Simulation summary

CuPdLa2Si4 [Amm2]; MN12-SX; electronic DOS in a window of about ±0.2 eV centered on the Fermi energy: 0.214 states/eV per atom
V2CrBaO8 [P-3m1]; r2SCAN; electronic DOS in a window of about ±0.4 eV centered on the Fermi energy: 0.275 states/eV per atom; electron spin polarization in an energy window around EF: 99.43 %; maximum site-projected spin moment: 2.048 μ_B
Ba2TaO4 [I4/mmm]; PBEsol; lowest optical-branch frequency at the BZ center (negative for an imaginary mode): 90.69 1/cm
FeLa2LiO6 [R-3], (11-20) biaxial strain, ε∥ = -3%, ε⊥ = 0; r²SCAN+rVV10 (remark: not the ground state; doubtful); directional harmonic mean hole mass ⟨1/mh*⟩⁻¹: 1.170 m₀
RuPtCu2Al2 [Fmm2]; PET-OMat-S (machine-learned potential); lowest optical-branch frequency at the BZ center (negative for an imaginary mode): -118.3 1/cm
CsGeO6I [P312]; AM05 (remark: without LO-TO splitting); highest-frequency Γ mode without LO–TO splitting: 657 1/cm
PtNbHfS6 [P3m1], uniaxial [11-20] strain of +1%; SCAN+rVV10; electronic DOS in a window of about ±0.2 eV centered on the Fermi energy: 0.264 states/eV per atom
Gd2CN2O2 [P-3m1], constrained to the Ho2CN2O2 lattice; SCAN0; maximum site-projected spin moment: 6.867 μ_B
Y2Pd3ZnSi4 [P-4m2], +2% biaxial strain in the (001) plane; PBEsol+SOC; electronic DOS in a window of about ±0.2 eV centered on the Fermi energy: 0.308 states/eV per atom
ordered Hf0.5Ti2.5Sn2 [P4/m], ε_biax = +1.5% in the (001) plane; HSEsol; computed band gap: 0.00 eV
Li2O [P42/mnm]; QSGW; computed band gap: 7.63 eV; vs observed: Li2O (Fm-3m): band gap 8.0 eV (single crystal)
FeMn4 [I4/m]; MEAM (force field) (remark: doubtful: it relaxed to a cell whose proportions differ from the given one's by over 8%); lowest optical-branch frequency at the BZ center (negative for an imaginary mode): 158.4 1/cm
CuScSr2O6 [Fm-3m]; r2SCAN; electronic DOS in a window of about ±0.2 eV centered on the Fermi energy: 0.430 states/eV per atom
Na2SiS3 [C2/m]; PBEsol; computed band gap: 2.23 eV
Sc5SiTe4 [I4/m], +4.5% biaxial strain in the (001) plane; r2SCAN; lattice strain perpendicular to the (001) planes: -1.569 %
rhombohedral AlBiO3 [R3c], ε_biax = -1% in the (11-20) plane; HSE06; lattice constant a: 5.331 Å; cell parameter along the c axis: 13.22 Å; mass density: 8.630 g/cm³; ⟨dNN⟩: 1.946 Å; shortest bond length from Bi to its first coordination sphere: 2.274 Å; longest Bi–X distance (X = first-shell neighbor): 2.526 Å; vs observed: unstrained AlBiO3 (R3c): a = 5.375, c = 13.391 Å (powder); unstrained AlBiO3 (perovskite, R3c): density 8.201 g/cm³ (from unit-cell volume)
γ′-Ni3Al [Pm-3m], -1.6% uniaxial strain along [111]; PBEsol; average volume per atom: 10.8 Å^3/atom
Ga3B4N4P3 [R3m], constrained to the Al3B4N4P3 lattice; rev-vdW-DF2; electronic DOS in a window of about ±0.4 eV centered on the Fermi energy: 0.105 states/eV per atom
AlCo2Zr [P4/mmm], ordering with P4/mmm symmetry, 33% of pairs unlike; r2SCAN; electronic DOS in a window of about ±0.4 eV centered on the Fermi energy: 0.735 states/eV per atom; energy relative to the Fm-3m ordering: 226.6 meV per atom
Mg4KPAs2 [P4/mmm]; OFR2; average electron effective mass: 0.41 m₀
Y2CaO4 [Fd-3m]; MACE-MPA-0+D3(BJ) (machine-learned potential); incompressibility: 112 GPa
PbSrTeO6 [P312]; PBEsol; average volume per atom: 15.3 Å^3/atom
AlAgRu3Mo3 [Pmm2]; PET-MAD-S 1.6 (machine-learned potential); incompressibility: 206 GPa
IrAsTe [Pca21]; PBEsol; polycrystalline longitudinal elastic wave velocity vl: 5.068 km/s; aggregate shear-wave velocity VS: 2.944 km/s; elastic-constant Debye temperature TD: 360.8 K